compound & symmetry & system & method & remark & result & lab value \\
\hline
AlMo$_3$ & P4/mmm, No. 123 & - & PBE & - & bulk modulus 212 GPa & - \\
ordered Si$_{0.5}$Ge$_{0.5}$ & P$\bar{3}$m1, No. 164 & - & PBEsol & - & elastic constant C44 42.40 GPa; Poisson's ratio (Hill average) 0.232; Vickers hardness (empirical estimate) 7.946 GPa; longitudinal speed of sound in a polycrystal 6.197 km/s; transverse speed of sound in a polycrystal 3.660 km/s; elastic Debye temperature 435.6 K & - \\
chalcopyrite CuInTe$_2$ & - & - & PBEsol & - & energy of formation -0.2 eV per atom & formation enthalpy -107.1 kJ/mol \\
rock-salt PbSe & Fm$\bar{3}$m, No. 225 & at 2 GPa & PBE & - & volume 29 Å³ per atom & PbSe (Fm-3m) at ambient pressure: volume 28.67 Å³/atom (298 K, diffraction) \\
ordered CdS$_{0.5}$Se$_{0.5}$ & P$\bar{4}$m2, No. 115 & +1% strain applied along the [001] axis & PBEsol & - & hole mass (harmonic mean over directions) 0.195 m_e; energy relative to the unstrained cell 0.188 meV/atom; uniaxial stress, positive in tension 0.277 GPa & - \\
BAlN$_2$ & P$\bar{4}$m2, No. 115 & - & PBEsol & - & static permittivity 10 & - \\
ordered In$_{0.5}$Ga$_{0.5}$N & P$\bar{4}$m2, No. 115 & (110)-plane biaxial strain: +1% & SevenNet-l3i5+D3(BJ) (machine-learned potential) & - & volume 14 Å³ per atom & - \\
MgO & Fm$\bar{3}$m, No. 225 & +2.25% [001]/[110] shear strain & PBE+D4 & - & computed band gap 4.6 eV & unstrained MgO (magnesia, Fm-3m): band gap 7.8 eV \\
VNbN$_2$ & P$\bar{6}$m2, No. 187 & - & r2SCAN & - & volume 10 Å³ per atom & - \\
ordered Cd$_{0.5}$Zn$_{0.5}$S & P$\bar{4}$m2, No. 115 & cell parameters taken from CdZnSe$_2$ & MS2 & - & mean electron mass 0.15 electron masses & - \\
perovskite KTaO$_3$ & - & (001)-plane biaxial strain: +1.2% & r2SCAN & - & energy relative to the unstrained cell 5.331 meV/atom; mean in-plane stress, positive in tension 5.778 GPa & - \\
TiP-type ZrAs & - & (0001)-plane biaxial strain: +2.4% & MACE-MPA-0 (machine-learned potential) & - & volume 21 Å³ per atom & unstrained ZrAs (P63/mmc): volume 20.16 Å³/atom (diffraction) \\
Li3Sb & Fm-3m & -1.6% uniaxial strain along [110] & PBEsol+D3 & - & volume 16 Å³ per atom & unstrained Li3Sb (Fm-3m): volume 17.75 Å³/atom (diffraction) \\
osbornite (TiN) & - & -2.4% strain applied along the [110] axis & PBE & without LO-TO splitting & top optical phonon 536 cm⁻¹ & - \\
half-Heusler TiPtGe & F$\bar{4}$3m, No. 216 & - & rSCAN & - & volume 17 Å³ per atom & - \\
Hf$_2$ZrTiN$_4$ & I4/mmm, No. 139 & - & PET-OMat-S (machine-learned potential) & - & energy of formation -1.8 eV per atom & - \\
W7Ta & P-4m2 & - & PET-MAD-S 1.6 (machine-learned potential) & - & bulk modulus 232 GPa & - \\
InAlN2 & R-3m & - & LDA & - & computed band gap 1.8 eV & Al0.5In0.5N (alloy, wurtzite, P63mc): optical gap 2.56 eV (film, sputtered on sapphire, degenerate n-type 10^20-10^21 cm-3, Burstein-Moss shifted) \\
KYO$_2$ & R$\bar{3}$m, No. 166 & - & PBEsol & - & density 4.219 g/cm³; mean distance to the nearest neighbour 2.411 Å; lattice constant a 3.437 Å; lattice constant c 18.46 Å; mean distance from the Y site to its 6 nearest neighbours 2.292 Å & a = 3.47, c = 18.6 Å (α-NaFeO2 type) \\
GaAl$_2$AsP$_2$ & P3m1, No. 156 & - & GW (G0W0@PBE) & - & computed smallest direct gap 2.464 eV & - \\
zinc-blende AlSb & - & - & PET-OMAD-S (machine-learned potential) & - & longitudinal speed of sound in a polycrystal 4.521 km/s; transverse speed of sound in a polycrystal 2.632 km/s; elastic Debye temperature 282.5 K & longitudinal speed of sound 4.85 km/s (298 K), transverse speed of sound 2.84 km/s, Debye temperature 292 K (referred to 0 K) \\
half-Heusler ScPdSb & F$\bar{4}$3m, No. 216 & - & PET-OMat-S (machine-learned potential) & - & energy of formation -1.0 eV per atom & - \\
Hf2ZrTaN4 & I-4m2 & - & r2SCAN & - & lowest optical phonon at the zone centre (negative if imaginary) 86.49 cm⁻¹ & - \\
zinc-blende InSb & F$\bar{4}$3m, No. 216 & at 2 GPa & PBEsol & - & shear modulus (Hill average) 20.77 GPa; Young's modulus (Hill average) 54.99 GPa; elastic constant C11 69.92 GPa; elastic constant C12 42.88 GPa; elastic constant C44 27.71 GPa; Poisson's ratio (Hill average) 0.323 & InSb (ZnS type, F-43m) at ambient pressure: C11 67.2 GPa (single crystal, adiabatic); InSb (cubic ZnS structure, F-43m) at ambient pressure: C44 30.2 GPa; InSb (sphalerite, F-43m) at ambient pressure: Poisson's ratio 0.27; InSb (zincblende, F-43m) at ambient pressure: shear modulus 24.2 GPa (isotropic polycrystal average), Young's modulus 61.9 GPa (isotropic polycrystal average), C12 36.7 GPa (298 K) \\